[DFT (r2SCAN)] monoclinic BiBaO3 (C2/m), +2.4% biaxial strain in the (010) plane: V/N = 17.1 Å³/atom; vs expt.: unstrained BiBaO3 (C2/m): volume = 16.42 Å³/atom (diffraction)
[HSE06@PBE] W2Mo2SSe7 (Pm): calculated bandgap = 1.34 eV
[DFT (LDA)] AlAgCs2Br6 (Fm-3m) (remark: doubtful): directional harmonic mean hole mass ⟨1/mh*⟩⁻¹ = 0.592 m_0
[HSE06@PBE] GeS (Cmcm), on the lattice of GeSe: calculated bandgap = 1.80 eV; vs expt.: unstrained GeS (phase not stated): band gap = 1.65 eV (indirect, bulk)
[DFT (LDA)] In2Co9Au (Cmmm), at 6 GPa: near-Fermi-level density of states (DOS, window half-width ≈ 0.4 eV) = 1.516 states/eV per atom, electron spin polarization in an energy window around EF = -71.22 %, largest atomic spin magnetic moment = 1.527 μ_B
[GFN1-xTB (tight binding)] PtCo3Si4 (R3): bulk modulus = 147 GPa
[WC] ordered GaAs0.5Sb0.5 (P3m1): C44 = 26.58 GPa, Poisson's ratio (Voigt–Reuss–Hill average) = 0.263, empirically estimated Vickers hardness = 4.909 GPa, vL (polycrystal) = 4.351 km s⁻¹, transverse sound velocity vt of the polycrystalline aggregate = 2.469 km s⁻¹, Debye temperature derived from elastic moduli = 275.3 K
[DFT (PBE)] TaRuZn2 (Fm-3m) (remark: without LO-TO splitting): top zone-centre optical mode = 233 cm^-1
[DFT (r2SCAN)] RuCo2PdSi8 (Pmmm): E_f = -0.35 eV per atom
[SevenNet-0 (machine-learned potential)] chalcopyrite CuGaSe2 (I-42d), at 2 GPa: lowest optical phonon frequency at Γ (imaginary shown as negative) = 46.29 cm^-1
[DFT (r2SCAN)] GaBNAs (P3m1), at 1.5 GPa: near-Fermi-level density of states (DOS, window half-width ≈ 0.2 eV) = 0.181 states/eV per atom
[DFT (PBE)] NaLaZr2O6 (P4/mmm): bulk modulus = 157 GPa